tetragonal AlN<sub>3</sub>Sc<sub>2</sub> [I4/mmm] by GGA-PBEsol -> VRH shear modulus G 167.0 GPa, Young's modulus (Voigt–Reuss–Hill average) 399.1 GPa, elastic tensor component C<sub>11</sub> 448.6 GPa, elastic tensor component C<sub>12</sub> 67.98 GPa, elastic tensor component C<sub>13</sub> 130.1 GPa
B32 GaLi by GGA-PBEsol -> VRH shear modulus G 31.77 GPa, Young's modulus (Voigt–Reuss–Hill average) 78.05 GPa, elastic tensor component C<sub>11</sub> 69.08 GPa, elastic tensor component C<sub>12</sub> 37.28 GPa, elastic tensor component C<sub>44</sub> 50.35 GPa, direction-averaged resistivity scaling figure of merit (ρ<sub>0λ</sub>) 40.67 10⁻¹⁶ Ω m²
rocksalt lead selenide [Fm-3m], pressure: 2 GPa by GGA-PBE -> VRH shear modulus G 29.66 GPa, Young's modulus (Voigt–Reuss–Hill average) 75.55 GPa, elastic tensor component C<sub>11</sub> 139.1 GPa, elastic tensor component C<sub>12</sub> 13.97 GPa, elastic tensor component C<sub>44</sub> 17.06 GPa; vs lab value: PbSe (Fm-3m) at ambient pressure: shear modulus = 25.3 GPa (300 K, ultrasonic pulse-echo), C11 = 123.7 GPa (300 K); PbSe (cubic, Fm-3m) at ambient pressure: C12 = 19 GPa, C44 = 16 GPa; PbSe (rock salt, Fm-3m) at ambient pressure: Young's modulus = 65.2 GPa (ultrasonic sound velocity)
rhombohedral zinc germanium nitride [R-3m] by PET-OMat-S (machine-learned potential) -> VRH shear modulus G 68.61 GPa, Young's modulus (Voigt–Reuss–Hill average) 184.0 GPa, elastic tensor component C<sub>11</sub> 406.6 GPa, elastic tensor component C<sub>12</sub> 113.2 GPa, elastic tensor component C<sub>13</sub> 77.46 GPa, elastic tensor component C<sub>33</sub> 390.7 GPa
CdZnS2 [R3m] by PET-OMAD-S (machine-learned potential) -> VRH shear modulus G 23.78 GPa, Young's modulus (Voigt–Reuss–Hill average) 63.70 GPa, elastic tensor component C<sub>11</sub> 100.2 GPa, elastic tensor component C<sub>12</sub> 47.07 GPa, elastic tensor component C<sub>13</sub> 44.92 GPa, elastic tensor component C<sub>33</sub> 121.6 GPa
gallium antimonide by GGA-PBEsol -> VRH shear modulus G 30.80 GPa, Young's modulus (Voigt–Reuss–Hill average) 77.08 GPa, elastic tensor component C<sub>11</sub> 80.89 GPa, elastic tensor component C<sub>12</sub> 37.00 GPa, elastic tensor component C<sub>44</sub> 38.66 GPa, isotropic Poisson ratio (VRH) 0.251; vs lab value: shear modulus = 35.4 GPa (zincblende, isotropic polycrystal average), Young's modulus = 76 GPa (cubic, 298 K), C11 = 88.39 GPa (single crystal, 298 K), C12 = 40.33 GPa (cubic, single crystal, 298 K), C44 = 43.3 GPa (zincblende, single crystal), Poisson's ratio = 0.3 (sphalerite)
tetragonal Al<sub>2</sub>GaP<sub>3</sub> [I-4m2] by GGA-PBEsol -> VRH shear modulus G 47.97 GPa, Young's modulus (Voigt–Reuss–Hill average) 121.4 GPa, elastic tensor component C<sub>11</sub> 159.9 GPa, elastic tensor component C<sub>12</sub> 34.79 GPa, elastic tensor component C<sub>13</sub> 64.19 GPa
CaMg3S4 [Pm-3m] by GGA-PBEsol -> VRH shear modulus G 49.35 GPa, Young's modulus (Voigt–Reuss–Hill average) 120.8 GPa, highest Γ-point phonon frequency of the simulation cell 359.1 cm-1, excess enthalpy over a mechanical mixture of Fm-3m CaS and Fm-3m MgS 59.55 meV atom⁻¹, isotropic Poisson ratio (VRH) 0.223, v<sub>L</sub> (polycrystal) 7.212 km/s
tetragonal barium tungstate by PET-OMAD-S (machine-learned potential) -> VRH shear modulus G 24.49 GPa, Young's modulus (Voigt–Reuss–Hill average) 64.72 GPa, elastic tensor component C<sub>11</sub> 93.95 GPa, elastic tensor component C<sub>12</sub> 56.58 GPa, elastic tensor component C<sub>13</sub> 41.57 GPa, elastic tensor component C<sub>33</sub> 81.07 GPa
rocksalt lithium bromide [Fm-3m] by GGA-PBEsol -> VRH shear modulus G 19.14 GPa, Young's modulus (Voigt–Reuss–Hill average) 47.07 GPa, elastic tensor component C<sub>11</sub> 52.99 GPa, elastic tensor component C<sub>12</sub> 17.03 GPa, elastic tensor component C<sub>44</sub> 19.95 GPa, highest Γ-point phonon frequency of the simulation cell 205.9 cm-1; vs lab value: shear modulus = 15.06 GPa (rock salt, 295 K, Hill average of single-crystal elastic constants, ultrasonic pulse), Young's modulus = 37.67 GPa (NaCl structure, polycrystal, 298 K, Voigt-Reuss-Hill average of single-crystal constants, from single-crystal elastic constants), C11 = 39.4 GPa (rocksalt), C12 = 18.8 GPa (single crystal, 298 K), C44 = 18.85 GPa (300 K)
chalcopyrite zinc germanium arsenide [I-42d] by GGA-PBEsol -> VRH shear modulus G 39.95 GPa, Young's modulus (Voigt–Reuss–Hill average) 100.3 GPa, elastic tensor component C<sub>11</sub> 104.8 GPa, elastic tensor component C<sub>12</sub> 50.22 GPa, elastic tensor component C<sub>13</sub> 50.41 GPa
rutile MgF2 [P42/mnm] by GGA-PBEsol -> VRH shear modulus G 51.70 GPa, Young's modulus (Voigt–Reuss–Hill average) 132.6 GPa, elastic tensor component C<sub>11</sub> 136.9 GPa, elastic tensor component C<sub>12</sub> 92.01 GPa, elastic tensor component C<sub>13</sub> 64.34 GPa, elastic tensor component C<sub>33</sub> 201.1 GPa; vs lab value: shear modulus = 53.9 GPa, Young's modulus = 137 GPa, C11 = 140.2 GPa (sellaite, single crystal), C12 = 88 GPa (single crystal), C13 = 61.5 GPa (tetragonal, single crystal, 298 K), C33 = 204.7 GPa (sellaite, single crystal)
rocksalt potassium fluoride by GGA-PBE -> VRH shear modulus G 16.85 GPa, Young's modulus (Voigt–Reuss–Hill average) 42.55 GPa, elastic tensor component C<sub>11</sub> 61.04 GPa, elastic tensor component C<sub>12</sub> 14.25 GPa, elastic tensor component C<sub>44</sub> 13.50 GPa, highest Γ-point phonon frequency of the simulation cell 194.1 cm-1; vs lab value: shear modulus = 16.4 GPa, Young's modulus = 41 GPa, C11 = 64.9 GPa (single crystal, 300 K), C12 = 15.2 GPa (cubic, single crystal, 295 K), C44 = 12.5 GPa (single crystal, 300 K)
HfTiN2 [P-6m2] by PET-OMAD-S (machine-learned potential) -> VRH shear modulus G 149.1 GPa, Young's modulus (Voigt–Reuss–Hill average) 371.2 GPa, elastic tensor component C<sub>11</sub> 466.8 GPa, elastic tensor component C<sub>12</sub> 153.8 GPa, elastic tensor component C<sub>13</sub> 106.2 GPa, elastic tensor component C<sub>33</sub> 520.2 GPa
rocksalt strontium oxide [Fm-3m] by LDA -> VRH shear modulus G 64.26 GPa, Young's modulus (Voigt–Reuss–Hill average) 160.1 GPa, elastic tensor component C<sub>11</sub> 210.4 GPa, elastic tensor component C<sub>12</sub> 52.31 GPa, elastic tensor component C<sub>44</sub> 55.92 GPa; vs lab value: shear modulus = 58.69 GPa (rock salt, single crystal, 298 K, Hill average from single-crystal constants, ultrasonic pulse), Young's modulus = 143 GPa (cubic, polycrystal, 293 K, isotropic average from single-crystal data), C11 = 168.2 GPa (single crystal, 240 K), C12 = 45 GPa (NaCl type, single crystal, 298 K, adiabatic), C44 = 56 GPa (single crystal, single-crystal ultrasonics)
β-lead fluoride, pressure: 20 GPa by PET-OMAD-S (machine-learned potential) -> VRH shear modulus G 17.43 GPa, Young's modulus (Voigt–Reuss–Hill average) 50.53 GPa, elastic tensor component C<sub>11</sub> 190.7 GPa, elastic tensor component C<sub>12</sub> 154.6 GPa, elastic tensor component C<sub>44</sub> 17.01 GPa, isotropic Poisson ratio (VRH) 0.450; vs lab value: PbF2 (Fm-3m) at ambient pressure: C44 = 20.84 GPa (single crystal, single-crystal elastic measurement); PbF2 (cubic, Fm-3m) at ambient pressure: C11 = 88.8 GPa (single crystal, 300 K); PbF2 (fluorite, Fm-3m) at ambient pressure: C12 = 47.2 GPa (single crystal), Poisson's ratio = 0.334 (298 K, Hill average of single-crystal elastic constants, resonance); PbF2 (β, Fm-3m) at ambient pressure: shear modulus = 22.7 GPa, Young's modulus = 60.6 GPa
WMoGeSi [P3m1] by PET-MAD-S 1.6 (machine-learned potential) -> VRH shear modulus G 139.1 GPa, Young's modulus (Voigt–Reuss–Hill average) 339.5 GPa, elastic tensor component C<sub>11</sub> 303.7 GPa, elastic tensor component C<sub>12</sub> 107.7 GPa, elastic tensor component C<sub>13</sub> 150.1 GPa, elastic tensor component C<sub>33</sub> 443.9 GPa
rhombohedral As<sub>2</sub>BGa [R3m], (0001) plane strained biaxially by -0.75% by GGA-PBEsol -> VRH shear modulus G 66.12 GPa, Young's modulus (Voigt–Reuss–Hill average) 161.8 GPa, elastic tensor component C<sub>11</sub> 184.3 GPa, elastic tensor component C<sub>12</sub> 49.36 GPa, elastic tensor component C<sub>13</sub> 44.80 GPa
BeTe [F-43m] by PET-OMAD-S (machine-learned potential) -> VRH shear modulus G 38.52 GPa, Young's modulus (Voigt–Reuss–Hill average) 94.69 GPa, elastic tensor component C<sub>11</sub> 94.39 GPa, elastic tensor component C<sub>12</sub> 40.23 GPa, elastic tensor component C<sub>44</sub> 48.78 GPa, highest Γ-point phonon frequency of the simulation cell 542.9 cm-1; vs lab value: BeTe (F-43m): C11 = 89 GPa (film, Raman frequencies of folded acoustic phonons)
scheelite strontium tungstate [I4<sub>1</sub>/a] by GGA-PBEsol -> VRH shear modulus G 31.99 GPa, Young's modulus (Voigt–Reuss–Hill average) 83.53 GPa, elastic tensor component C<sub>11</sub> 120.2 GPa, elastic tensor component C<sub>12</sub> 64.67 GPa, elastic tensor component C<sub>13</sub> 44.10 GPa, elastic tensor component C<sub>33</sub> 104.2 GPa
In3NAs2 [I-4m2] by GGA-PBEsol -> VRH shear modulus G 27.28 GPa, Young's modulus (Voigt–Reuss–Hill average) 72.66 GPa, elastic tensor component C<sub>11</sub> 117.7 GPa, elastic tensor component C<sub>12</sub> 45.20 GPa, elastic tensor component C<sub>13</sub> 59.21 GPa, elastic tensor component C<sub>33</sub> 88.08 GPa
rocksalt barium sulfide [Fm-3m], pressure: 0.5 GPa by GGA-PBEsol -> VRH shear modulus G 26.44 GPa, Young's modulus (Voigt–Reuss–Hill average) 67.23 GPa, elastic tensor component C<sub>11</sub> 110.2 GPa, elastic tensor component C<sub>12</sub> 18.33 GPa, elastic tensor component C<sub>44</sub> 17.96 GPa
stishovite (silica) [P4<sub>2</sub>/mnm] by PET-OMAD-S (machine-learned potential) -> VRH shear modulus G 203.8 GPa, Young's modulus (Voigt–Reuss–Hill average) 492.4 GPa, elastic tensor component C<sub>11</sub> 402.1 GPa, elastic tensor component C<sub>12</sub> 189.9 GPa, elastic tensor component C<sub>13</sub> 179.9 GPa, elastic tensor component C<sub>33</sub> 687.0 GPa; vs lab value: shear modulus = 220 GPa (stishovite, 298 K, Voigt-Reuss-Hill average), Young's modulus = 536.16 GPa (stishovite, 298 K, isotropic aggregate average from single-crystal elastic constants), C11 = 453 GPa (stishovite (rutile structure), 298 K), C12 = 199 GPa (single crystal, Brillouin scattering), C13 = 203 GPa (stishovite (rutile structure), 298 K), C33 = 776 GPa (stishovite (rutile structure), 298 K)
cubic ClH<sub>3</sub>K<sub>4</sub> [Pm-3m] by PET-OMAD-S (machine-learned potential) -> VRH shear modulus G 10.41 GPa, Young's modulus (Voigt–Reuss–Hill average) 26.36 GPa, highest Γ-point phonon frequency of the simulation cell 571.7 cm-1, excess enthalpy over a mechanical mixture of Fm-3m KCl and Fm-3m KH 27.38 meV atom⁻¹, isotropic Poisson ratio (VRH) 0.265, v<sub>L</sub> (polycrystal) 4.566 km/s